{"formula": "Hg₂RhAl₃", "sg": "R3̄m, #166", "case": "at p = 10 GPa", "xc": "HSEsol", "calculated E_gap [eV]": 0.00}
{"formula": "Ba₂ScBiN₆", "sg": "P4/mmm, #123", "case": "+2.4% strain along [110], no Poisson relaxation", "xc": "HISS", "calculated E_gap [eV]": 0.00}
{"formula": "VBr2I", "sg": "Ama2", "case": "spins up-up-down-down", "xc": "LDA", "calculated E_gap [eV]": 0.00}
{"formula": "Sr₂ScAgO₆", "sg": "Fm3̄m, #225", "xc": "PBEsol", "calculated E_gap [eV]": 0.51}
{"formula": "RuIn₂", "sg": "P4/mmm, #123", "xc": "HSE06", "calculated E_gap [eV]": 0.00}
{"formula": "AgPS", "sg": "Pnma, #62", "case": "[010]–[100] shear strain: +4.5%", "xc": "HSE06", "calculated E_gap [eV]": 0.93}
{"formula": "Y₂FeCoGe₄", "sg": "C2, #5", "case": "ε_biax = +2.25% in the (001) plane", "xc": "HSE06", "calculated E_gap [eV]": 0.00}
{"formula": "TaNbPt14", "sg": "P-1", "xc": "PBEsol", "calculated E_gap [eV]": 0.00}
{"formula": "C₄H₈N₁₀O₈", "sg": "P1̄, #2", "xc": "rVV10", "calculated E_gap [eV]": 2.48}
{"formula": "IrNi₃Ge₂Si₂", "sg": "Pm, #6", "case": "+2.4% strain along [001], no Poisson relaxation", "xc": "PBEsol", "calculated E_gap [eV]": 0.00}
{"formula": "Zn₃SiO₂F₆", "sg": "P3̄m1, #164", "xc": "HSE06+D3", "calculated E_gap [eV]": 5.28}
{"formula": "SrCaSnP₂", "sg": "Cmc2₁, #36", "xc": "GLLB-SC", "calculated E_gap [eV]": 0.94}
{"formula": "ScHfIrCo", "sg": "F-43m", "case": "+2% biaxial strain in the (110) plane, other dimensions held", "xc": "PBEsol", "calculated E_gap [eV]": 0.00}
{"formula": "CrAu₃", "sg": "Pm3̄m, #221", "xc": "PBEsol", "calculated E_gap [eV]": 0.00}
{"formula": "Ag₄Zn₂SiGeSe₄Te₄", "sg": "C2, #5", "xc": "HSE06", "calculated E_gap [eV]": 1.37}
{"formula": "ScNi₃Ga₂", "sg": "P6₃/mmc, #194", "case": "-3% strain applied along the [0001] axis", "xc": "HISS+SOC", "calculated E_gap [eV]": 0.00}
{"formula": "ZrTiFe₂Ir₂Al₂", "sg": "P4̄m2, #115", "xc": "HLE17", "calculated E_gap [eV]": 0.16}
{"formula": "Ta4ReTe10", "sg": "Cm", "case": "+2% biaxial strain in the (001) plane, other dimensions held", "xc": "rVV10", "calculated E_gap [eV]": 0.00}
{"formula": "HfZr₂S₅Te", "sg": "P1, #1", "case": "ε_biax = +2% in the (001) plane", "xc": "r2SCAN+D3(BJ)", "calculated E_gap [eV]": 1.06}
{"formula": "Fe₂S₃N", "sg": "Cc, #9", "xc": "HSE12s", "remark": "doubtful", "calculated E_gap [eV]": 1.04}
{"formula": "MnAl₂", "sg": "P4/mmm, #123", "case": "at the lattice parameters of MnGa₂", "xc": "WC", "calculated E_gap [eV]": 0.00}
{"formula": "TiSn", "sg": "I4/mmm", "xc": "PBEsol", "calculated E_gap [eV]": 0.00}
{"formula": "RbInI4O12", "sg": "C2", "xc": "M06-HF", "calculated E_gap [eV]": 11.11}
{"formula": "Hf2PtGe", "sg": "P21/m", "xc": "HSE06", "calculated E_gap [eV]": 0.00}
{"formula": "MgIn₂S₄", "sg": "I422, #97", "case": "at p = 4 GPa", "xc": "TM", "calculated E_gap [eV]": 0.86}
{"formula": "Ag₆AsPO₈", "sg": "R3, #146", "case": "-4.5% (101̄0) biaxial strain, out-of-plane dimension fixed", "xc": "HSE06", "calculated E_gap [eV]": 1.52}
{"formula": "Pt₃Mn₄", "sg": "R3, #146", "case": "at p = 5 GPa", "xc": "HSE12s", "remark": "not the ground state", "calculated E_gap [eV]": 0.00}
{"formula": "Ti₃Rh₂In₃", "sg": "P6̄2m, #189", "xc": "LAK", "calculated E_gap [eV]": 0.00}
{"formula": "Cu₄O₃", "sg": "I4₁/amd, #141", "case": "+1.5% strain along [100], no Poisson relaxation", "observed": "Cu4O3 (I41/amd): band gap 1.5 eV (film, optical absorption)", "xc": "PBEsol+DMFT", "calculated E_gap [eV]": 1.81}
{"formula": "C6H10BrNPbS2", "sg": "P-1", "xc": "rVV10", "calculated E_gap [eV]": 2.81}
{"formula": "C₆H₂₂Br₄N₂Sn", "sg": "P1̄, #2", "case": "at p = 2 GPa", "xc": "r²SCAN", "calculated E_gap [eV]": 4.56}
{"formula": "HfVMo₂N₄", "sg": "P3m1, #156", "case": "ε_biax = -0.5% in the (0001) plane", "xc": "r²SCAN", "calculated E_gap [eV]": 0.00}